{"compound": "orthorhombic Li2SiS3", "space_group": "Cmc2_1, #36", "method": "HSE06 hybrid DFT", "theoretical band gap Eg [eV]": 4.13}
{"compound": "NiAsO3", "space_group": "P-31m", "system": "(0001) surface, against: GaAs", "method": "HSE06, as a correction to r²SCAN+U", "HSE06 ionization potential [eV]": 6.34, "electron affinity (EA) from the HSE06 hybrid functional [eV]": 2.97}
{"compound": "tetragonal ZnGa2GeN4", "space_group": "I-42m, #121", "system": "start: r²SCAN", "method": "GW (G0W0@r²SCAN)", "theoretical band gap Eg [eV]": 3.30, "lab value": "ZnGa2GeN4 (alloy, P63mc): band gap = 3.02 eV"}
{"compound": "tetragonal NiAs2O4", "space_group": "P4_2/mbc, #135", "system": "(100) facet", "method": "r²SCAN+U", "surface formation energy [J m⁻²]": 0.47}
{"compound": "tetragonal HfNiRh2", "space_group": "P4/mmm, #123", "system": "(212) facet", "method": "r2SCAN meta-GGA", "surface formation energy [J m⁻²]": 2.44}
{"compound": "orthorhombic KGaSb4", "space_group": "Pnma, #62", "system": "(001) facet", "method": "band alignment in G0W0 (on r²SCAN's bands)", "remark": "from the mean of two faces 1.3 eV apart", "IP (G0W0) [eV]": 4.46, "electron affinity from one-shot GW [eV]": 3.55, "CBM energy above the H⁺/H₂ redox level at pH 7 (G₀W₀) [eV]": 0.47, "OER overpotential χ(O₂) supplied by the G₀W₀ valence band edge at pH 7 [eV]": -0.79, "lower of the G0W0 driving forces for HER and OER on the most stable facet at pH 7 [eV]": -0.79}
{"compound": "trigonal SrZrTeO6", "space_group": "P312, #149", "method": "r2SCAN meta-GGA", "density ρ [g/cm³]": 4.99, "decomposition energy (negative if stable) [meV/atom]": 25, "cohesive energy [eV/atom]": 5.51}
{"compound": "monoclinic Cd2Si2As3P", "space_group": "C2, #5", "method": "r2SCAN meta-GGA", "r2SCAN-calculated ε_inf": 10.89}